DFT results

Q: What does PET-OMat-S (machine-learned potential) give for Sc3InTi2Zn2N2 (space group Fmmm)?
A: The elastic Debye temperature is 455.7 K.

Task: estimate the DFT-LDA result for Sn₂Sc₆O (space group Fm3̄m) (remark: doubtful: it includes the strain energy of another functional's geometry).
Answer: formation energy -1.21 eV per atom

Q: What does r²SCAN+rVV10 give for a neutral vacant cobalt site in GaCoSc₂ (space group Fm3̄m) (32 atoms per supercell, pure elements as reference) (remark: not the ground state)?
A: The formation energy is 0.98 eV.

Q: What does r2SCAN meta-GGA give for an indium atom occupying a cobalt lattice site (site 2 of 2) in cobalt pyroborate (space group P1̄) (1 out of 8)?
A: The net spin moment of the cell is 20 μB and the largest spin moment on one atom is 2.624 μB.

Task: estimate the HSE06 hybrid DFT result for a palladium atom occupying a copper lattice site in wurtz-stannite HgCu₂SiSe₄ (1 out of 8).
Answer: calculated widest gap near the Fermi level 0.547 eV and calculated gap between filled and empty levels 0.000 eV

Task: estimate the WC result for the (110) surface of ZrPbO4 (space group I41/a) (3.7 Å film).
Answer: electron affinity 5.36 eV

Q: What does DFT-LDA give for MgVO3 (space group Cmcm)?
A: The largest spin moment on one atom is 0.968 μB.

Task: estimate the r²SCAN+D3(BJ) result for zirconium trisulfide (space group P2₁/m).
Answer: lattice constant a 5.135 Å, lattice constant b 3.632 Å, lattice constant c 8.983 Å, density 3.744 g/cm³, mean distance to the nearest neighbour 2.332 Å and β of the conventional cell 97.27 °
Experimentally, it has a = 5.111, b = 3.618, c = 8.973 Å (powder XRD at room temperature, on the paper's own axes) and a density of 3.82 g/cm³.